First-principles data

TaCrSe₄, sheet by RPBE -> magnetic moment per atom 0.4 Bohr magnetons per atom
Cr₂Pb₂K₂O₇ (space group P3̄) by PBE+U -> magnetic moment per atom 0.0 Bohr magnetons per atom
Al₅Cu₄Co₃ (space group Cmm2), at the lattice parameters of Ir₃Cu₄Al₅ by DFT-PBEsol -> magnetic moment per atom 0.2 Bohr magnetons per atom
A-type Gd₂O₃ by DFT (LDA) -> magnetic moment per atom 2.8 Bohr magnetons per atom
CoFeCa₂O₆ (space group Fm3̄m) by DFT (r2SCAN) -> magnetic moment per atom 0.6 Bohr magnetons per atom
CeScSi-type TiGdGe, -3% (001) biaxial strain, out-of-plane dimension fixed by DFT-PBEsol -> magnetic moment per atom 2.8 Bohr magnetons per atom [experiment: unstrained TiGdGe (I4/mmm): saturation moment per atom 2.333 μB (polycrystal, 10 K, saturation magnetisation)]
Mn₂₀Mo₃C₆ (space group Fm3̄m) by DFT-PBE -> magnetic moment per atom 0.5 Bohr magnetons per atom
Co₃CdCa₂O₆ (space group Fmmm) by DFT (r2SCAN) -> magnetic moment per atom 0.0 Bohr magnetons per atom
Fe (space group I4/mmm), [100]–[001] shear strain: +2.25% by DFT-PBE -> magnetic moment per atom 0.0 Bohr magnetons per atom [experiment: Fe (bct, I4/mmm): saturation moment per atom 2.2 μB (40 K, 0.8 nm film on MgO(001), Au capped, polarised neutron reflection)]
Ni₄PtCoFe₂ (space group Pmmm), [100]–[010] shear strain: +2.25% by LAK -> magnetic moment per atom 1.4 Bohr magnetons per atom
CoRuWTi (space group P4mm) by DFT-PBEsol -> magnetic moment per atom 0.2 Bohr magnetons per atom
Fe3Pd2 (space group P4/mmm) by DFT-PBE -> magnetic moment per atom 1.8 Bohr magnetons per atom
NbVSe₄ (space group P6̄m2), biaxially strained by +1.6% in the (0001) plane by DFT (r2SCAN) -> magnetic moment per atom 0.2 Bohr magnetons per atom
CoTiLa₂S₆ (space group Fm3̄m) by DFT-PBEsol -> magnetic moment per atom 0.1 Bohr magnetons per atom
CrTi₈Na₂O₁₉ (space group C2/m) by PBE+U -> magnetic moment per atom 0.1 Bohr magnetons per atom
GaNiBa₂F₉ (space group P2₁) by DFT (r2SCAN) -> magnetic moment per atom 0.2 Bohr magnetons per atom